Simulation summary

We ran r²SCAN on silica in P6₄22, hexagonal and found that its lattice constant a is 5.062 Å, its cell length c is 5.544 Å, its crystallographic density Dx is 2.433 g/cm³, its average nearest-neighbour interatomic distance is 1.609 Å, its min. O–1NN distance is 1.609 Å and its longest O–X distance (X = first-shell neighbor) is 1.609 Å. In experiments on it, a = 5, c = 5.46 Å (high-temperature quartz, high-temperature phase, above 573 C) and the density is 2.53 g/cm³ (β-quartz, high-temperature form).
We ran GGA-PBEsol on TaWO₄ in Cmmm, orthorhombic (at 5 GPa) and found that its lattice constant a is 6.971 Å, its unit cell dimension b is 7.011 Å, its cell length c is 2.742 Å, its crystallographic density Dx is 10.63 g/cm³, its average nearest-neighbour interatomic distance is 1.982 Å and its mean distance d_avg of the 6 nearest atoms from the W site is 2.012 Å.
We ran GGA-PBEsol on hedenbergite (CaFeSi₂O₆) (-2% biaxial strain in the (100) plane) and found that its lattice constant a is 10.04 Å, its unit cell dimension b is 8.658 Å, its cell length c is 5.076 Å, its crystallographic density Dx is 3.830 g/cm³, its average nearest-neighbour interatomic distance is 1.733 Å and its min. O–1NN distance is 1.596 Å. When CaFeSi2O6 (C2/c) is measured, a = 9.851, b = 9.021, c = 5.252 Å (powder XRD, on the paper's own axes). When unstrained CaFeSi2O6 (hedenbergite (monoclinic pyroxene), C2/c) is measured, the density is 3.55 g/cm³.
When Te₂Se₇ in P1, triclinic is calculated with GGA-PBEsol, the lattice constant a is 6.670 Å, the unit cell dimension b is 6.699 Å, the cell length c is 6.749 Å, the crystallographic density Dx is 5.818 g/cm³, the average nearest-neighbour interatomic distance is 2.511 Å and the min. Se–1NN distance is 2.465 Å.
We ran GGA-PBEsol on BaCdSb₂ in I4/mmm, tetragonal and found that its lattice constant a is 4.526 Å, its cell length c is 23.96 Å, its crystallographic density Dx is 6.677 g/cm³, its average nearest-neighbour interatomic distance is 3.138 Å, its min. Ba–1NN distance is 3.502 Å and its longest Ba–X distance (X = first-shell neighbor) is 3.980 Å. Experiment gives BaCdSb2 (I4/mmm) a = 4.558, c = 24.16 Å (SrZnBi2 type, single crystal, X-ray diffraction) and a density of 6.56 g/cm³ (SrZnBi2 type, single crystal, X-ray density, X-ray diffraction).
When Ag₆ZnSn in Pmm2, orthorhombic (+2.4% biaxial strain in the (100) plane) is calculated with GGA-PBEsol, the lattice constant a is 4.568 Å, the unit cell dimension b is 5.968 Å, the cell length c is 5.132 Å, the crystallographic density Dx is 9.866 g/cm³, the average nearest-neighbour interatomic distance is 2.843 Å and the min. Ag–1NN distance is 2.813 Å.
When Ga₃Al₃N₃As₂P in P31m, trigonal (-2.4% biaxial strain in the (0001) plane) is calculated with GGA-PBEsol, the lattice constant a is 5.991 Å, the cell length c is 6.000 Å, the crystallographic density Dx is 4.567 g/cm³, the average nearest-neighbour interatomic distance is 2.037 Å, the min. As–1NN distance is 2.331 Å and the longest As–X distance (X = first-shell neighbor) is 2.427 Å.
When SnReSe2Te2 in Pm (at 3 GPa) is calculated with r2SCAN+rVV10, the lattice constant a is 5.802 Å, the unit cell dimension b is 3.451 Å, the cell length c is 7.246 Å, the crystallographic density Dx is 8.262 g/cm³, the average nearest-neighbour interatomic distance is 2.592 Å and the min. Sn–1NN distance is 2.748 Å.